1. LiCu2O3 [C2/m]: r2SCAN mean atomic volume 9.3 Å3/atom
2. gold diantimonide [Pa3̄, #205]: r²SCAN+rVV10 mean atomic volume 25.1 Å3/atom [experiment: volume 24.60 Å³/atom (diffraction)]
3. Ti4N5 [I4/m]: r2SCAN mean atomic volume 10.2 Å3/atom
4. Na₂In₂Sb₇As [P2₁/m, #11]: r2SCAN mean atomic volume 32.2 Å3/atom
5. Li2CdGa2O5 [C222]: HSE06 mean atomic volume 11.8 Å3/atom
6. Mn₃FeNi₆ [Pm, #6]: r2SCAN mean atomic volume 11.7 Å3/atom
7. barium diselenide [P3₁21, #152]: r²SCAN+rVV10 mean atomic volume 33.7 Å3/atom [experiment: BaSe2 (C2/c): volume 33.10 Å³/atom (diffraction)]
8. ScTi₂Ru₃ [P4/mmm, #123]: PBEsol mean atomic volume 14.7 Å3/atom
9. HgIn₂Te₃Se [P2₁2₁2₁, #19], no spin: r²SCAN+rVV10 mean atomic volume 33.6 Å3/atom
10. In4O [P-3m1]: r2SCAN mean atomic volume 22.3 Å3/atom
11. YPt₂CdBi₂ [I4̄2d, #122]: r²SCAN+rVV10 mean atomic volume 24.1 Å3/atom
12. K₂Ba₂Mg₇Ga₄F₂₄ [Fd3̄m, #227]: r2SCAN mean atomic volume 13.4 Å3/atom
13. Al₇Sn₂GeSiSb₇ [P3m1, #156]: r²SCAN+rVV10 mean atomic volume 28.9 Å3/atom
14. KCoO₂ [R3̄m, #166]: r²SCAN+U mean atomic volume 11.0 Å3/atom [experiment: KCoO2 (P4/nmm): volume 14.36 Å³/atom (diffraction)]
15. Ti₃MnFe₈Ga₄ [P4mm, #99]: r2SCAN mean atomic volume 12.9 Å3/atom
16. Pb₃ZnO₄ [P2₁3, #198]: HSE06 mean atomic volume 22.1 Å3/atom
17. TiNbVB₆ [P6̄m2, #187]: r2SCAN mean atomic volume 8.5 Å3/atom
18. CaLa5 [C2/m]: r2SCAN mean atomic volume 39.1 Å3/atom
19. Ga₄BiSb₃ [P4̄3m, #215]: r2SCAN mean atomic volume 29.6 Å3/atom
20. GaGe [P3̄m1, #164]: r2SCAN mean atomic volume 23.7 Å3/atom
21. Hf₃TeSe₂ [P6̄2m, #189]: r²SCAN+rVV10 mean atomic volume 20.5 Å3/atom
22. layered LiCoO2 [R-3m]: r²SCAN+U mean atomic volume 8.0 Å3/atom [experiment: volume 8.04 Å³/atom (298 K, diffraction)]
23. Cs₆Lu₈O₁₂(O₂)₃ [P1̄, #2]: r²SCAN0 mean atomic volume 18.1 Å3/atom
24. Cs₂CuTaSe₄ [Fddd, #70]: r2SCAN mean atomic volume 34.5 Å3/atom